WC predicts that Zn$_{Al}$ (next to 4 P) in In$_5$Al$_2$P$_6$As (Imm2) (1/4 substitution) (remark: doubtful: it includes the strain energy of another functional's geometry) has a substitution energy of 1.40 eV. DFT (r2SCAN) predicts that Cd$_{Au}$ in maldonite (Au$_2$Bi) (dopant: Cd, 6.25%) has a N(E) within ~0.4 eV of E$_F$ of 0.259 states/eV per atom. PBE0@PBE predicts that a (001)-oriented surface of anosovite-type tritantalum pentanitride (5.2 Å thin film) has a theoretical minimum direct band gap of 2.591 eV. MACE-MPA-0+D3(BJ) (machine-learned potential) gives an ultrathin sheet of InTe (indium(II) telluride) (P$\bar{6}$m2) (3 layers thick) a cleavage energy E$_{cl}$ of 0.30 J/m2. MACE-MPA-0 (machine-learned potential) predicts that neutral Li$_{i}$ in La$_2$ReO$_5$ (P4/n) (32-atom host supercell, chemical potentials taken from the elemental phases) has a formation energy E$_f$ of -0.40 eV. AM05 gives LaY3N4 (Pm-3m) (remark: doubtful: it includes the strain energy of another functional's geometry) an alloy formation enthalpy from the Fm$\bar{3}$m parent compounds LaN and YN of 71.68 meV per atom. MACE-MPA-0+D3(BJ) (machine-learned potential) gives InGaAl2O6 (Cm) a VRH shear modulus G of 66.71 GPa and an E$_{Hill}$ of 175.4 GPa. mBJ predicts that ilmenite potassium metaantimonate (remark: doubtful) has a hole effective mass (harmonic mean over directions) of 5.359 m_0. When GaAlO3 (alloy, R-3c) is measured, the band gap is 6.45 eV (film, XPS energy-loss onset). hybrid DFT (HSE06) gives Ce$_{Al}$ in GaAlO$_3$ (R32) (1/8 substitution) a theoretical widest gap in the density of states around E$_F$ of 3.329 eV, a theoretical HOMO-LUMO energy gap ΔE$_{HL}$ of 1.768 eV, a net spin magnetization integrated over the cell of 1 Bohr magnetons and a maximum local spin moment of 0.890 Bohr magnetons. DFT (r2SCAN) gives a (001)-oriented surface of NaSbO$_2$ (sodium metaantimonite) (C2/c) (8.7 Å thin film) a surface energy of 0.46 J/m2. In experiments on Fe0.333Co0.333Ni0.333 (alloy, Fm-3m), the saturation moment per atom is 1.702 μB (5 K, SQUID magnetometry). DFT (r2SCAN) predicts that FeCoNi (I4mm) has a magnetic moment of 1.77 μB per atom. DFT (r2SCAN) predicts that neutral v$_{Na}$ (site 2 of 2) in Na$_2$Au$_2$PbGe (Cm) (24-atom host supercell, chemical potentials taken from the elemental phases) (remark: doubtful: it includes the strain energy of another functional's geometry) has a formation energy E$_f$ of 1.55 eV. Experiment gives SnO2 (P42/mnm) an electron affinity of 4.9 eV. SCAN predicts that a (110)-oriented surface of rutile tin(IV) oxide (13.5 Å thin film) has an electron affinity of 6.71 eV. HSE06@PBE gives a (110)-oriented surface of GeSiO$_4$ (C222$_1$) (10.2 Å thin film) an electron affinity of 3.91 eV. DFT-PBEsol predicts that Ta$_2$NbVO$_{10}$ (Pm) has an average distance d$_{avg}$ from V to the 2 nearest atoms of 1.672 Å and an average distance d$_{avg}$ from Nb to the 2 nearest atoms of 1.837 Å. EAM (force field) gives a (001)-oriented surface of Ti$_2$Ag (I4/mmm) (5.9 Å thin film) a surface energy of 1.64 J/m2. DFT (r2SCAN) predicts that neutral v$_{Au}$ in AuCuSn$_2$ (P$\bar{6}$m2) (32-atom host supercell, chemical potentials taken from the elemental phases) has a formation energy E$_f$ of 0.78 eV. revPBE+D3(BJ) gives an ultrathin sheet of BiSbSeTe$_2$ (R3m) (2 layers thick) a cleavage energy E$_{cl}$ of 0.69 J/m2. PET-MAD-S 1.6 (machine-learned potential) predicts that neutral v$_{C}$ (site 5 of 6) in GeSi$_6$C$_6$Sn (Cm) (42-atom host supercell, chemical potentials taken from the elemental phases) has a formation energy E$_f$ of 3.43 eV. DFT (LDA) gives an ultrathin sheet of Sb$_2$Se$_2$Te (R3m) (2 layers thick) a cleavage energy E$_{cl}$ of 0.39 J/m2. DFT-PBE predicts that Al$_{Si}$ (next to 3 Nb, 9 Si and 2 Ta) in Ta$_2$NbSi$_6$ (C222) (dopant: Al, 4.17%) has a N(E) within ~0.4 eV of E$_F$ of 0.308 states/eV per atom. DFT (LDA) predicts that a neutral O interstitial in ZrTiC2 (R-3m) (28-atom cell, from the pure elements) (remark: doubtful: it includes the strain energy of another functional's geometry) has a formation energy E$_f$ of -0.19 eV. DFT (LDA) gives a (11$\bar{2}$0)-oriented surface of CoFe (R$\bar{3}$m) (6.3 Å thin film) a N(E) within ~0.2 eV of E$_F$ of 1.289 states/eV per atom, a spin polarization P close to the Fermi level of -64.23 % and a maximum local spin moment of 2.804 Bohr magnetons. When SrHf0.5Ti0.5O3 (alloy) is measured, the static permittivity is 62.8 (epitaxial film, grown at 750 °C). DFT-PBE gives Sr$_2$HfTiO$_6$ (I4/m) a low-frequency dielectric constant of 75.6.